Calculated properties

compound; space group; system; functional; remark; E_vac − E_CBM (semilocal DFT) [eV]; semilocal IP [eV]; observed
potassium sodium hexafluorosilicate (KNaSiF6); Pnma, #62; (001) face; r2SCAN+rVV10; the crystal distorts in a learned potential; 0.01; 8.28; -
SrZr(PO4)2; P-1, #2; (001) face; r2SCAN+rVV10; -; 3.45; 8.34; -
hexagonal gallium nitride; -; (10-10) face; r²SCAN; -; 3.61; 5.97; "electron affinity 4.06 eV ((10-10) face, scanning tunnelling spectroscopy in vacuum); GaN (P63mc): ionisation energy 7.5 eV (p-type; sum of electron affinity and band gap)"
BaSrPb2O6; Pmc21; (100) surface; r2SCAN+rVV10; "from the mean of two faces 2.2 eV apart; about 1.6 eV more on a face of like energy; a learned potential puts a cut that couldn't be used 0.10 J/m² lower"; 4.28; 5.09; -
IrTaO4; I41md; (100) surface; r2SCAN+rVV10; -; 4.41; 5.81; -
Nd2TeS2; P-3m1, #164; (0001) face; r2SCAN+rVV10; "about 0.5 eV less on a face of like energy; 4f levels left out"; 4.05; 5.91; -
Ba5Nb3O12F; P6_3/m, #176; (0001) face; r2SCAN+rVV10; -; 0.93; 5.97; -
Mg2HgTe3; Cc; (010) surface; r2SCAN+rVV10; -; 4.15; 5.87; -
cadmium hydroxyfluoride (Cd(OH)F); Pmn2_1, #31; (010) face; r2SCAN+rVV10; -; 4.71; 7.23; -
MgGa2SiN4; I-42m, #121; (110) face; r2SCAN+rVV10; from the mean of two faces 0.9 eV apart; 2.79; 6.12; -
BiSbTeSe2; R3m, #160; (0001) face; r2SCAN+rVV10; from the mean of two unlike faces; 4.47; 4.89; -
sodium aluminum molybdate (NaAlMo2O8); C2/c, #15; (001) face; r2SCAN+rVV10; -; 2.87; 7.11; -
strontium tantalum oxide (SrTa4O11); P6_322, #182; (11-20) face; r2SCAN+rVV10; about 1.1 eV less on a face of like energy; 4.06; 8.13; -
scandium tungsten oxide (Sc6WO12); R-3, #148; (0001) face; r²SCAN; -; 3.33; 7.06; -
AlGeO3; P-31m, #162; (0001) face; r²SCAN; -; 2.39; 6.50; -
BaTe2O6; Cmcm, #63; (110) face; r2SCAN+rVV10; -; 3.47; 6.06; -
stillwellite-type BaBAsO5; -; (10-10) face; r²SCAN; -; 2.71; 7.29; -
magnesium zinc telluride (Mg2ZnTe3); Cc, #9; (010) face; r2SCAN+rVV10; -; 3.32; 5.92; -
silver tantalum oxide (Ag2Ta4O11); R-3c, #167; (11-20) face; r²SCAN; -; 4.24; 7.14; -
HfTiO4; P21212; (111) surface; r²SCAN; about 0.6 eV more on a face of like energy; 4.56; 7.69; -
Zn2NBr; Pna2_1, #33; (100) face; r2SCAN+rVV10; a learned potential puts a cut that couldn't be used 0.06 J/m² lower; 4.22; 6.71; -
cation-ordered orthorhombic zinc titanium nitride; -; (100) face; r²SCAN; -; 2.10; 4.79; -
palmierite-type Ba3Nb2O8; -; (10-11) face; r²SCAN; "about 1.4 eV more on a face of like energy; the crystal distorts in a learned potential"; -0.22; 5.05; -
layered perovskite rubidium tetrafluoromanganate(II); -; (001) face; r2SCAN+U+rVV10; -; 0.06; 3.90; -
NiGe(BO3)2; R-3, #148; (10-14) face; r2SCAN+U; -; 3.89; 8.31; -
BaSr3Zr4O12; I4mm; (100) surface; r2SCAN+rVV10; "from the mean of two faces 1.4 eV apart; the crystal distorts in a learned potential"; 1.13; 4.94; -
PbSb2O6-type SrSb2O6; P-31m; (0001) surface; r2SCAN+rVV10; about 2.6 eV more on a face of like energy; 1.50; 5.23; -
paraguanajuatite (bismuth(III) selenide); -; (0001) face; r2SCAN+rVV10; -; 5.12; 5.79; -
Tl2Te3O7; P-1, #2; (01-2) face; r²SCAN; about 0.4 eV less on a face of like energy; 3.10; 6.19; -
Cu2CdGeTe3Se; Cm, #8; (001) face; r2SCAN+rVV10; -; 4.40; 4.64; -
lithium metagermanate (Li2GeO3); Cmc2_1, #36; (100) face; r2SCAN+rVV10; -; 1.88; 6.48; -
rhombohedral Ca3SiO5; R3m; (11-20) surface; r²SCAN; "from the mean of two faces 1.0 eV apart; a learned potential puts a cut that couldn't be used 0.45 J/m² lower"; 1.01; 4.83; -